{"compound": "Ge5SiN8", "space_group": "F-43m", "system": "+0.5% uniaxial strain parallel to [001]", "method": "PET-MAD-S 1.6 (machine-learned potential)", "strain energy per atom [meV per atom]": 0.236, "axial stress under uniaxial loading (tensile positive) [GPa]": 1.575}
{"compound": "InAlN2", "space_group": "P-6m2", "expt.": "Al0.5In0.5N (alloy, wurtzite, P63mc): optical gap 2.56 eV (film, sputtered on sapphire, degenerate n-type 10^20-10^21 cm-3, Burstein-Moss shifted)", "method": "GW (G0W0 from PBE)", "computed smallest direct gap [eV]": 2.181}
{"compound": "LaNi2Ge2", "space_group": "I4/mmm", "system": "same cell size and shape as LaNi2P2", "method": "DFT-PBE", "mean NN distance [Å]": 2.474, "mean Ge-site bond distance (CN = 5) [Å]": 2.354}
{"compound": "BaAlBO3F2", "space_group": "P-62c", "system": "-0.75% uniaxial strain parallel to [0001]", "expt.": "unstrained BaAlBO3F2 (P63/m): volume 12.12 Å³/atom (diffraction)", "method": "PET-OMAD-S+D3(BJ) (machine-learned potential)", "average volume per atom [Å³ per atom]": 11.6}